{"compound": "TiO2-II", "space_group": "Pbcn", "system": "In substituting for Ti, 1 in 16", "method": "HSE", "calculated widest gap near the Fermi level [eV]": 3.668, "calculated gap between filled and empty levels [eV]": 0.215, "net spin moment of the cell [μB]": 0.999, "largest spin moment on one atom [μB]": 0.302, "lab value": "TiO2 (Pbcn): band gap 3.18 eV (powder, nanostructure, valence-loss EELS and UV-VIS diffuse reflectance)"}
{"compound": "Zn3SSe2", "space_group": "#8", "system": "arsenic substituting for selenium (site 1 of 4), 1 in 12", "method": "r²SCAN", "calculated widest gap near the Fermi level [eV]": 1.784, "calculated gap between filled and empty levels [eV]": 0.000}
{"compound": "BeK2O2", "space_group": "#14", "system": "chlorine substituting for oxygen (next to 1 Be), 1 in 16", "method": "HLE16", "calculated widest gap near the Fermi level [eV]": 4.107, "calculated gap between filled and empty levels [eV]": 0.000}
{"compound": "Föppl-structure LiO", "method": "LDA", "calculated widest gap near the Fermi level [eV]": 2.112, "calculated gap between filled and empty levels [eV]": 2.112, "lab value": "optical gap 3.0 eV (powder, 295 K, UV/Vis diffuse reflectance)"}
{"compound": "In2Al5AsSb6", "space_group": "Imm2", "system": "neutral In-on-Al antisite (site 2 of 5), 28-atom cell", "method": "DD-r2SCANH", "calculated widest gap near the Fermi level [eV]": 1.309, "calculated gap between filled and empty levels [eV]": 1.309}
{"compound": "ZrHf3Sr4O12", "space_group": "#2", "system": "barium substituting for strontium (site 2 of 2), 1 in 8", "method": "GGA-PBEsol", "calculated widest gap near the Fermi level [eV]": 3.963, "calculated gap between filled and empty levels [eV]": 3.963}
{"compound": "yavapaiite-type HfBaP2O8", "system": "germanium substituting for phosphorus, 1 in 6", "method": "HISS", "calculated widest gap near the Fermi level [eV]": 4.074, "calculated gap between filled and empty levels [eV]": 3.638, "net spin moment of the cell [μB]": 1, "largest spin moment on one atom [μB]": 0.809}
{"compound": "RbSnCl2I", "space_group": "P-1", "method": "sX-LDA", "calculated widest gap near the Fermi level [eV]": 2.421, "calculated gap between filled and empty levels [eV]": 2.421}